Computed values

Calculations on MnCrO3 [Ibca] with r²SCAN+U yield a volume of 10.3 Å³/atom.
With DFT-PBE, we obtain for SnMgLi [P-62m, No. 189] a magnetic moment of 0.00 μB/atom.
With r²SCAN+U, we obtain for Rb3Mn3O2F8 [Amm2] (remark: the magnetic order is undecided) a largest atomic moment of 3.23 μB, a magnetisation of 0.20 T and a lead of parallel spins over the best other order of -84 meV per magnetic atom.
With DFT-r2SCAN, we obtain for Sn3Au8Sr3 [Immm, No. 71] a volume of 23.7 Å³/atom. In the lab, Sn3Au8Sr3 (Pnnm) shows a volume of 22.72 Å³/atom (273 K, diffraction).